Compound & Space group & Case & Functional & Remark & Result & experiment \\
\hline
In$_4$Se$_7$Sn & P-3m1 & - & rVV10 & - & E$_{form}$ -0.5 eV per atom & - \\
FeTa$_3$ & P4/mmm & - & hybrid DFT (HSE06) & - & E$_{form}$ 0.0 eV per atom & - \\
InNa$_3$P$_2$ & Ibam & -3% isotropic strain within the (001) plane & DSH & - & calculated minimum direct band gap 1.856 eV & unstrained InNa3P2 (P21/c): band gap 1.37 eV (powder, UV-Vis reflectance) \\
Au$_2$MoTa$_3$ & Amm2 & - & DFT (r2SCAN) & - & crystal density 16.63 g/cc; average nearest-neighbor distance 2.793 angstrom; unit-cell parameter a 3.519 angstrom; b 4.351 angstrom; unit-cell edge length c 13.47 angstrom; mean nearest-neighbour (NN) distance of tantalum for a coordination number of 12 2.923 angstrom & - \\
Mg3BN3 & P63/mmc & -0.5% biaxial strain in the (11-20) plane & RS-DDH & - & calculated band gap 3.2 eV & - \\
gamma-indium(II) selenide & R3m & +2.4% isotropic strain within the (0001) plane & r²SCANh & - & calculated minimum direct band gap 0.747 eV & unstrained InSe (rhombohedral, R3m): smallest direct gap 1.35 eV \\
GaHfScZn & F-43m & - & r²SCAN+SOC & - & DOS near E$_F$ (about ±0.2 eV) 0.427 states/eV per atom; mean Fermi velocity ⟨v$_F$⟩ 3.312 10⁵ m/s & - \\
Co$_6$Ge$_3$Ti$_2$Zr & Immm & - & DFT (PBEsol) & - & average volume per atom 12 Å3/atom & - \\
hafnium triselenide (HfSe$_3$) & P2$_1$/m & - & DFT-LDA & - & calculated minimum direct band gap 0.523 eV & - \\
C$_2$CsO$_2$ & C2/m & uniaxially strained by +2.4% along [010] & DFT (r2SCAN) & - & strain energy per atom 0.887 meV per atom; longitudinal stress in uniaxial tension (+) or compression (−) 0.653 GPa & - \\
RbS$_2$Y & P-3m1 & - & RS-DDH & - & calculated band gap 3.8 eV & RbS2Y (R-3m): band gap 4.04 eV (doped, band edge in photoluminescence excitation) \\
Mn2B & I4/mcm & on the lattice of Co2B & DFT (PBEsol) & without LO-TO splitting & top zone-centre optical mode 663 cm^-1 & - \\